Simulation summary

orthorhombic PtCo2Fe in Pmmm; DFT (PBEsol); density of states N(E) averaged over approximately EF ± 0.2 eV: 0.989 states/eV per atom; ⟨vF⟩: 2.973 10⁵ m/s; spin polarisation in the vicinity of the Fermi level: -54.40 %; maximum local spin moment: 2.655 Bohr magnetons
SrHfZn2 in P4/mmm, -2% uniaxial strain along [001]; DFT (r2SCAN); density of states N(E) averaged over approximately EF ± 0.2 eV: 0.473 states/eV per atom
hexagonal ReMoSe4 in P-6m2; DFT (PBE); density of states N(E) averaged over approximately EF ± 0.2 eV: 0.678 states/eV per atom
tetragonal Zn2ZrGe in P4/mmm; DFT (r2SCAN); density of states N(E) averaged over approximately EF ± 0.2 eV: 0.277 states/eV per atom; ⟨vF⟩: 8.124 10⁵ m/s
fct PtFe; revTPSS; density of states N(E) averaged over approximately EF ± 0.2 eV: 0.618 states/eV per atom; ⟨vF⟩: 5.348 10⁵ m/s; spin polarisation in the vicinity of the Fermi level: -38.36 %; maximum local spin moment: 2.918 Bohr magnetons [experiment: ordered moment = 2.8 μB (for Fe, by neutron diffraction, on a bulk sample)]
orthorhombic HfMoS4 in Cmmm; DFT (r2SCAN); density of states N(E) averaged over approximately EF ± 0.2 eV: 0.766 states/eV per atom
orthorhombic SnPd2Si in Pmn21; rev-vdW-DF2; density of states N(E) averaged over approximately EF ± 0.2 eV: 0.269 states/eV per atom
trigonal InAu2Pd in P3m1, at 8 gigapascals; DFT (r2SCAN); density of states N(E) averaged over approximately EF ± 0.2 eV: 0.325 states/eV per atom; ⟨vF⟩: 8.271 10⁵ m/s
monoclinic CrTaP8 in C2, (001)-plane biaxial strain: +2%; DFT (PBEsol); density of states N(E) averaged over approximately EF ± 0.2 eV: 0.263 states/eV per atom; E_strain: 13.67 meV per atom; mean biaxial stress (tension positive): 6.747 GPa
ZrTi4N5 in I4/m, +2% biaxial strain in the (001) plane; DFT (r2SCAN); density of states N(E) averaged over approximately EF ± 0.2 eV: 0.447 states/eV per atom; E_strain: 14.72 meV per atom; mean biaxial stress (tension positive): 11.21 GPa
trigonal CuAu2 in P-3m1, +1.5% equibiaxial strain in (0001), other strain components zero; r²SCAN+D4; density of states N(E) averaged over approximately EF ± 0.2 eV: 0.276 states/eV per atom; ⟨vF⟩: 11.96 10⁵ m/s
orthorhombic NiPd3FeMn3 in Imm2; DFT (r2SCAN) (remark: not the ground state); density of states N(E) averaged over approximately EF ± 0.2 eV: 0.479 states/eV per atom; spin polarisation in the vicinity of the Fermi level: -42.75 %; maximum local spin moment: 3.943 Bohr magnetons
monoclinic SnGe7 in Cm; DFT (PBEsol); density of states N(E) averaged over approximately EF ± 0.2 eV: 0.034 states/eV per atom
hexagonal AlAg in P-6m2, (0001)-plane biaxial strain: +0.8%; DFT (PBE); density of states N(E) averaged over approximately EF ± 0.2 eV: 0.257 states/eV per atom; ⟨vF⟩: 9.877 10⁵ m/s; E_strain: 1.166 meV per atom; mean biaxial stress (tension positive): 1.303 GPa
monoclinic Ni2BaAs2 in C2/m, (001)-plane biaxial strain: -1.6%; PBE+SOC; density of states N(E) averaged over approximately EF ± 0.2 eV: 0.690 states/eV per atom
orthorhombic Ga4PSb3 in Pmm2, at the lattice parameters of In4PSb3; DFT (LDA) (remark: doubtful); density of states N(E) averaged over approximately EF ± 0.2 eV: 0.046 states/eV per atom
orthorhombic Nb2ZrN3 in Immm, +2% equibiaxial strain in (001), other strain components zero; DFT (r2SCAN); density of states N(E) averaged over approximately EF ± 0.2 eV: 0.339 states/eV per atom; E_strain: 18.24 meV per atom; mean biaxial stress (tension positive): 12.74 GPa
tetragonal Ga2NiSe4 in I-42m, +1% equibiaxial strain in (001), other strain components zero; DFT (PBE); density of states N(E) averaged over approximately EF ± 0.2 eV: 0.584 states/eV per atom; spin polarisation in the vicinity of the Fermi level: -72.05 %; maximum local spin moment: 1.093 Bohr magnetons; E_strain: 1.015 meV per atom; mean biaxial stress (tension positive): 0.743 GPa
hexagonal FeCo in P-6m2, -1.5% equibiaxial strain in (0001), other strain components zero; DFT (r2SCAN); density of states N(E) averaged over approximately EF ± 0.2 eV: 0.955 states/eV per atom; ⟨vF⟩: 3.339 10⁵ m/s; spin polarisation in the vicinity of the Fermi level: -73.46 %; maximum local spin moment: 2.756 Bohr magnetons; E_strain: 8.891 meV per atom; mean biaxial stress (tension positive): -8.337 GPa [experiment: unstrained FeCo (ordered CsCl type, Pm-3m): ordered moment = 3.05 μB (for Fe, approximate)]
Cu3Se2 in P-421m, +4.5% shear strain between [001] and [110]; DFT (LDA); density of states N(E) averaged over approximately EF ± 0.2 eV: 0.777 states/eV per atom
rhombohedral OsNbLi2O6 in R3, +2.4% equibiaxial strain in (0001), other strain components zero; DFT (LDA); density of states N(E) averaged over approximately EF ± 0.2 eV: 0.543 states/eV per atom; mean biaxial stress (tension positive): 6.465 GPa
rhombohedral Ni6CoMn in R-3m, at 16 gigapascals; DFT (r2SCAN); density of states N(E) averaged over approximately EF ± 0.2 eV: 0.962 states/eV per atom; spin polarisation in the vicinity of the Fermi level: -68.81 %; maximum local spin moment: 3.316 Bohr magnetons
monoclinic SnHfSe3Te in Cm; DFT (PBEsol); density of states N(E) averaged over approximately EF ± 0.2 eV: 0.293 states/eV per atom
orthorhombic Ta4Si3Ge in Pmmm, at 10 gigapascals; LAK; density of states N(E) averaged over approximately EF ± 0.2 eV: 0.367 states/eV per atom
RhCo4Ag in P-6, +4.5% biaxial strain in the (10-10) plane, other dimensions held; RPBE; density of states N(E) averaged over approximately EF ± 0.2 eV: 1.070 states/eV per atom; spin polarisation in the vicinity of the Fermi level: -70.37 %; maximum local spin moment: 1.878 Bohr magnetons; E_strain: 54.43 meV per atom; mean biaxial stress (tension positive): 12.39 GPa
tetragonal AgTiHf in I4mm, (100)-plane biaxial strain: +1%; revPBE; density of states N(E) averaged over approximately EF ± 0.2 eV: 0.509 states/eV per atom; ⟨vF⟩: 3.986 10⁵ m/s
trigonal RuTiHfN3 in P3m1; RPBE; density of states N(E) averaged over approximately EF ± 0.2 eV: 0.482 states/eV per atom
Sc2AuCdGe2 in Pmm2; DFT (PBE); density of states N(E) averaged over approximately EF ± 0.2 eV: 0.499 states/eV per atom
trigonal Zr2NbS6 in P-3m1, at 3 gigapascals; r²SCAN+rVV10; density of states N(E) averaged over approximately EF ± 0.2 eV: 0.303 states/eV per atom
SbAl2P3 in P3m1; PBE+D3(BJ); density of states N(E) averaged over approximately EF ± 0.2 eV: 0.271 states/eV per atom
BaAl4 in I4/mmm, at 6 GPa; optB88-vdW; density of states N(E) averaged over approximately EF ± 0.2 eV: 0.250 states/eV per atom
dhcp Pd, relaxed from P63/mmc; DFT (PBE); density of states N(E) averaged over approximately EF ± 0.2 eV: 2.244 states/eV per atom; ⟨vF⟩: 2.239 10⁵ m/s; isotropic shear modulus μ (Hill approximation): 38.40 GPa; polycrystalline Young's modulus (Hill): 107.0 GPa; structural energy difference ΔE relative to the fcc phase: 12.68 meV per atom [experiment: Pd (Fm-3m): shear modulus = 44.1 GPa (polycrystal, 293 K), Young's modulus = 124 GPa (in tension)]